Calculated properties

Lu6MoO12 in R-3, in the Sc6MoO12 lattice by HSE06 → theoretical band gap 3.36 eV
Hg6S2SeTe3 in P3m1, in the Cd6S2SeTe3 lattice by mTASK → theoretical band gap 0.00 eV
Li2SnGeS4 in Cm, (100)-plane biaxial strain: -1.5% by LAK → theoretical band gap 2.50 eV
Zr3O in P6322, under an applied pressure of 5 GPa by r²SCAN → theoretical band gap 0.00 eV
C6Cl4S4 in P21/c, uniaxial strain ε = -1.2% along [001] by SOGGA → theoretical band gap 0.98 eV
MoSn2O6 in P42/mnm by PBEsol → theoretical band gap 0.00 eV
wurtzite CdTe in P63mc, +4.5% shear strain between [0001] and [11-20] by r2SCANh → theoretical band gap 1.62 eV; vs expt.: CdTe (wurtzite, P63mc): band gap = 1.53 eV (nanostructure, micro-photoluminescence)
Ca2Co2O5 in P4/mmm by PBEsol+SOC (remark: not the ground state) → theoretical band gap 0.00 eV
CsScTe2 in P63/mmc by GW (G0W0@HSE06) → theoretical band gap 2.05 eV
Mg3HfRh8 in P3m1 by MS-B86bl → theoretical band gap 0.00 eV
Ni5AgCu4Sb2 in Cm by SOGGA → theoretical band gap 0.00 eV
C4H4Cl2HgN2O in P21/c, under an applied pressure of 4.5 GPa by DSH+SOC → theoretical band gap 4.83 eV
NS2 in P42nm by r2SCANh → theoretical band gap 2.11 eV
Ba2In2O5 in Ima2, uniaxial strain ε = -1% along [010] by DSH → theoretical band gap 3.10 eV; vs expt.: Ba2In2O5 (Ima2): optical gap = 2.94 eV (at an unstated temperature, by diffuse reflectance spectroscopy, on a polycrystal)
SnSi4 in Imm2 by HSE06 → theoretical band gap 0.81 eV
L12 PtNi3 in Pm-3m, +1% biaxial strain in the (111) plane by r²SCAN → theoretical band gap 0.00 eV